CoFeN2 (P-4m2, tetragonal) ((001) plane strained biaxially by +1.6%) was studied in PET-OMat-S (machine-learned potential), where its cell volume per atom equals 10 A^3/atom.
SrTi2SnO6 (Fm-3m, cubic) was studied in DFT (PBEsol), where its lowest Γ-point phonon frequency excluding acoustic modes (imaginary reported as negative) equals -153.0 cm-1.
ordered Sn0.25Si0.75O2 (C2, monoclinic) ((001) plane strained biaxially by +1.5%) was studied in DFT (PBEsol), where its a equals 7.326 Å, its b equals 7.287 Å, its c-axis length equals 7.235 Å, its mass per unit volume equals 2.846 g/cc, its mean nearest-neighbour distance equals 1.651 Å and its minimum first-shell distance around O equals 1.618 Å.
ordered Ga0.5Al0.5Sb (R3m, rhombohedral) ((0001) plane strained biaxially by +2.4%) was studied in DFT (PBEsol) (remark: without LO-TO splitting), where its highest phonon wavenumber at q = 0 (without LO–TO splitting) equals 311 cm-1.
IrCoAl4 (Cmmm, orthorhombic) (under uniaxial strain of +0.75% in the [100] direction) was studied in DFT (PBEsol), where its cell volume per atom equals 16 A^3/atom.
rhombohedral BaTiO3 (R3m) (-0.8% biaxial strain in the (10-10) plane) was studied in WC, where its strain-induced change in total energy equals 1.143 meV atom⁻¹ and its average in-plane stress (tensile positive) equals -2.028 GPa.
Within vdW-DF-C09, Ni2P (Pnma) is found to have a near-Fermi-level density of states (DOS, window half-width ≈ 0.4 eV) of 0.605 states/eV per atom.
Within r2SCAN meta-GGA, W (Im-3m, cubic) is found to have a cell volume per atom of 16 A^3/atom. As measured, it has a volume of 15.85 Å³/atom (diffraction).